DFT results

Q: What does r²SCAN+SOC give for Hf₂Zr₃VN₆ [C2, monoclinic] (uniaxially strained by +3% along [010])?
A: The average DOS within approximately ±0.4 eV of the Fermi level is 0.354 states/eV per atom.

Q: What does r²SCAN give for Cd2PbO4 [Pbam]?
A: The mean atomic volume is 13.5 Å^3/atom.

Task: estimate the SevenNet-0+D3(BJ) (machine-learned potential) result for ordered Zr₀.₅Ti₀.₅S₂ [P3̄m1, trigonal] (+3% biaxial strain parallel to (0001)).
Answer: E_strain 16.25 meV per atom and average in-plane stress (σ_xx + σ_yy)/2 (tensile > 0) 4.245 GPa

Task: estimate the MACE-MPA-0+D3(BJ) (machine-learned potential) result for WSeTe [P6̄m2, hexagonal] (+0.75% biaxial strain parallel to (0001)).
Answer: mean atomic volume 22.6 Å^3/atom

Q: What does PBEsol give for CuAl₄ [Ccce, orthorhombic] (pressurized to 2.5 GPa)?
A: The a-axis length is 5.465 angstrom, the lattice parameter b is 10.76 angstrom, the unit cell dimension c is 5.460 angstrom, the calculated density is 3.546 g/cm^3, the mean nearest-neighbour (NN) spacing is 2.421 angstrom and the minimum distance from Al to its nearest neighbors is 2.421 angstrom.

Q: What does MACE-MPA-0 (machine-learned potential) give for Cs₂ZrWCl₆ [P3̄m1, trigonal] (remark: doubtful: it relaxed to a cell whose proportions differ from the given one's by over 8%)?
A: The mean atomic volume is 28.8 Å^3/atom.

Task: estimate the PBE result for Mn₃SnP [R3̄m, rhombohedral].
Answer: enthalpy of formation 0.03 eV per atom

Q: What does GFN1-xTB (tight binding) give for TiSi₄C₅ [I4̄m2, tetragonal]?
A: The softest optical mode frequency at q = 0 (negative if unstable) is 137.0 cm-1.

Task: estimate the PBEsol result for a sheet of SnBr2.
Answer: ionization potential (IP) 6.37 eV

Q: What does PBE give for CuTlO₂ [R3̄m, rhombohedral] (pressurized to 6 GPa) (remark: doubtful)?
A: The average DOS within approximately ±0.2 eV of the Fermi level is 0.975 states/eV per atom and the maximum spin magnetic moment on a single atom is 0.363 μ_B.

Task: estimate the PBEsol result for NbWGe₂Si₂ [Cm, monoclinic].
Answer: mean atomic volume 14.6 Å^3/atom

Task: estimate the LDA result for Pb₂ZrTiO₆ (PZT 50/50) [P4/mmm, tetragonal].
Answer: theoretical E_g (direct) 2.208 eV

Q: What does r²SCAN give for TiSiC₂ [P3m1, trigonal]?
A: The mean atomic volume is 11.7 Å^3/atom.

Measurements on unstrained SiO2 (amorphous, fused silica) find a band gap of 9.0 eV (298 K).
Task: estimate the PBEsol result for SiO2 [P6222] (-1% biaxial strain in the (0001) plane).
Answer: theoretical band gap 5.56 eV

Q: What does PET-OMat-S (machine-learned potential) give for Co₂Cu [I4/mcm, tetragonal]?
A: The softest optical mode frequency at q = 0 (negative if unstable) is -43.34 cm-1.

Task: estimate the PET-OMAD-S (machine-learned potential) result for Sn4GeS3Te2 [R3m] (-0.5% biaxial strain in the (0001) plane).
Answer: E_strain 0.208 meV per atom and average in-plane stress (σ_xx + σ_yy)/2 (tensile > 0) -0.282 GPa

Q: What does HSE06@PBE give for Li₂SnCl₆ [Fm3̄m, cubic]?
A: The theoretical band gap is 3.54 eV.

Q: What does MACE-MPA-0 (machine-learned potential) give for Pb₂MgSe₂Te [Immm, orthorhombic]?
A: The mean atomic volume is 28.9 Å^3/atom.

Q: What does PET-OMat-S (machine-learned potential) give for VSe₂ (vanadium diselenide) [P3̄m1, trigonal] (remark: doubtful: it includes the strain energy of another functional's geometry)?
A: The enthalpy of formation is -0.67 eV per atom.

Q: What does LDA give for GaAlNSb [Pmm2]?
A: The average DOS within approximately ±0.2 eV of the Fermi level is 0.333 states/eV per atom and the mean carrier speed at the Fermi energy is 7.341 10⁵ m/s.

Task: estimate the PBE+U result for Na₂Ni₂O₃F₂ [C2, monoclinic].
Answer: enthalpy of formation -1.60 eV per atom

When unstrained GaSb (sphalerite, F-43m) is measured, the Young's modulus is 76 GPa. When unstrained GaSb (zincblende, F-43m) is measured, the shear modulus is 35.4 GPa (isotropic polycrystal average) and the Poisson's ratio is 0.31.
Task: estimate the PBEsol result for GaSb (gallium antimonide) [F4̄3m, cubic] (using the InSb cell parameters).
Answer: arithmetic mean of the Voigt and Reuss shear moduli 22.09 GPa, Hill Young's modulus E_H 46.47 GPa, C11 41.89 GPa, C12 4.99 GPa, C44 24.90 GPa and isotropic Poisson ratio (VRH) 0.052

Q: What does MACE-MPA-0+D3(BJ) (machine-learned potential) give for ZrSi₃O₈ [P3m1, trigonal]?
A: The enthalpy of formation is -2.93 eV per atom.

Q: What does PBE give for LuCu6Al6 [Immm]?
A: The a-axis length is 5.077 angstrom, the lattice parameter b is 8.575 angstrom, the unit cell dimension c is 8.709 angstrom, the calculated density is 6.291 g/cm^3, the mean nearest-neighbour (NN) spacing is 2.595 angstrom and the minimum distance from Cu to its nearest neighbors is 2.526 angstrom.

When SiC (4H, P63mc) at ambient pressure is measured, the band gap is 3.2 eV (scanning tunnelling spectroscopy).
Task: estimate the HSE06 result for 4H-SiC [P63mc] (at 5 GPa).
Answer: theoretical band gap 3.20 eV

Task: estimate the r²SCAN+rVV10 result for InB₃N₄ [P6̄m2, hexagonal].
Answer: average DOS within approximately ±0.2 eV of the Fermi level 0.081 states/eV per atom

Q: What does rSCAN give for SrHfAu₈Sb₄ [C2/m, monoclinic]?
A: The average DOS within approximately ±0.4 eV of the Fermi level is 0.377 states/eV per atom.

When unstrained TiH2 (I4/mmm) is measured, the volume is 7.25 Å³/atom (diffraction).
Q: What does PET-OMAD-S (machine-learned potential) give for tetragonal titanium hydride (+0.8% biaxial strain parallel to (001))?
A: The mean atomic volume is 7.0 Å^3/atom.

Q: What does revPBE give for GaTaC₂ [P6₃mc, hexagonal]?
A: The enthalpy of formation is 0.24 eV per atom.

Task: estimate the SevenNet-0 (machine-learned potential) result for Mn₆CuZnN₂ [P4/mmm, tetragonal].
Answer: enthalpy of formation -0.19 eV per atom

Experiment gives HgSe (F-43m) a highest zone-centre phonon of 133 cm⁻¹ (90 K, Raman scattering).
Task: estimate the PBEsol result for tiemannite (mercury selenide) (remark: without LO-TO splitting).
Answer: highest optical phonon frequency at Γ 126 cm-1

Task: estimate the SevenNet-l3i5 (machine-learned potential) result for LiLu2Pt [Fm-3m] (-0.8% uniaxial strain along [001]).
Answer: mean atomic volume 20.4 Å^3/atom